First-principles data

In experiments on MgTa2O6 (P42/mnm), the volume is 11.38 Å³/atom (diffraction). We ran PBE on trirutile MgTa2O6 and found that its average volume per atom is 12 Å3/atom.